Calculated properties

When Nb3Cr3Ga2 (space group R32) is calculated with vdW-DF (remark: doubtful: it includes the strain energy of another functional's geometry), the mixing energy relative to Cr3Ga and Nb3Ga in the Pm-3n structure is 58.62 meV/atom.
When a sheet of 2H-MoTe2 (space group P63/mmc) (2 layers) is calculated with rev-vdW-DF2, the cleavage energy is 0.38 J m⁻².
When the (100) surface of ZrTiN (space group Pmn21) (4.7 Å film) is calculated with PBE, the electronic density of states near the Fermi level (within about 0.2 eV) is 0.985 states/eV per atom.
We ran PW91 on a (1 0 0) slab of HfNi2Si2 (space group I4/mmm) (film 7.4 angstroms in thickness) and found that its work function Φ is 4.70 eV.
We ran PBEsol on the (101) surface of Ca4SiGe (space group P4/mmm) (12.3 Å film) and found that its ionization potential is 2.87 eV.
When a (0 1 0) slab of CrVP2 (space group Imm2) (film 6.3 angstroms in thickness) is calculated with LDA (remark: doubtful), the electronic density of states near the Fermi level (within about 0.2 eV) is 0.904 states/eV per atom.
We ran EAM (force field) on Fe8CoNi7 (space group P2/m) and found that its B_0 is 139 GPa.
When the (111) surface of cubic Ag2O (space group Pn-3m) (11.1 Å film) is calculated with r²SCAN, the E_vac − E_CBM is 4.52 eV.
We ran PBE on AlCu (space group P4/mmm) and found that its average volume per atom is 13.6 A^3/atom. As measured, AlCu (C2/m) has a volume of 14.03 Å³/atom (diffraction).
We ran PBEsol on the (110) surface of RuAl2Co (space group Fm-3m) (8.2 Å film) and found that its work function Φ is 4.84 eV.
We ran vdW-DF-cx on the (10-10) surface of TiPdGe (space group P-62m) (9.5 Å film) and found that its electronic density of states near the Fermi level (within about 0.2 eV) is 0.857 states/eV per atom.
We ran PBEsol on a (1 0 0) slab of NbMo (space group Cmmm) (film 11.3 angstroms in thickness) (remark: doubtful: it includes the strain energy of another functional's geometry) and found that its surface formation energy is 3.39 J m⁻².
We ran PBE+D3(BJ) on an oxygen dopant on a nitrogen site in zinc blende GaN (space group F-43m) (1/16 substitution) (remark: doubtful: it includes the strain energy of another functional's geometry) and found that its ΔE_sub is -0.50 eV.
We ran PBEsol on TaNb2WO8 (space group Cmm2) and found that its lattice parameter along the a axis is 6.944 Å, its lattice constant b is 6.974 Å, its c lattice constant is 5.707 Å, its crystal density is 8.153 g/cm3, its mean distance to the closest neighbouring atom is 2.001 Å and its minimum atomic pair distance r_min is 1.960 Å.
We ran PBE on InGaAsSb (space group P3m1) and found that its average volume per atom is 29.9 A^3/atom.
When neutral lithium in an interstitial position in PbCdSeTe (space group R3m) (28-atom simulation cell, with respect to the elemental phases) is calculated with LDA (remark: doubtful: it includes the strain energy of another functional's geometry), the defect formation energy is -1.12 eV.
We ran PBEsol on N substituting for O (site 2 of 3) in Ta2O5 (space group Cmmm) (20% N) (remark: doubtful: the moment doesn't fit the electron count, so bands are partly filled on this k-mesh) and found that its total spin moment m_s of the cell is 0.676 Bohr magnetons and its maximum site-projected spin moment is 0.353 Bohr magnetons.
We ran PBEsol on a neutral antimony vacancy in ordered AlP0.6Sb0.4 (space group I-4m2) (30-site supercell) and found that its average nearest-neighbor outward relaxation at the defect site is -0.381 Å and its largest displacement of a host atom is 0.466 Å.
When Sn substituting for Ga in In3GaSe4 (space group P3m1) (1 in 4) is calculated with HSE06, the computed largest energy gap near the Fermi level is 0.406 eV and the computed HOMO-LUMO energy gap ΔE_HL is 0.000 eV.
We ran PBE on a neutral Cu interstitial in CdZn4S4Te (space group Cm) (30-atom cell, from the pure elements) and found that its defect formation energy is 2.08 eV.
When InAlO3 (space group Cm) is calculated with SevenNet-l3i5 (machine-learned potential), the B_0 is 158 GPa.
When Hf2ZrSe6 (space group C2/m) is calculated with HSE06, the computed electronic band gap is 0.81 eV.
We ran rev-vdW-DF2+U on neutral antisite chromium on the sulfur sublattice (next to 3 Cr) in MoCrS4 (space group P-6m2) (24-site supercell) and found that its total spin moment m_s of the cell is 15.99 Bohr magnetons and its maximum site-projected spin moment is 4.464 Bohr magnetons.
When LuGaO3 (space group P63/mmc) is calculated with MACE-MPA-0 (machine-learned potential), the average volume per atom is 12.1 A^3/atom.